{"formula": "RbAuCl4", "sg": "C2/c", "experiment": "optical gap = 2.37 eV (layered ABX4 type, monoclinic, powder absorption spectroscopy)", "xc": "r²SCANh", "calculated bandgap [eV]": 3.00}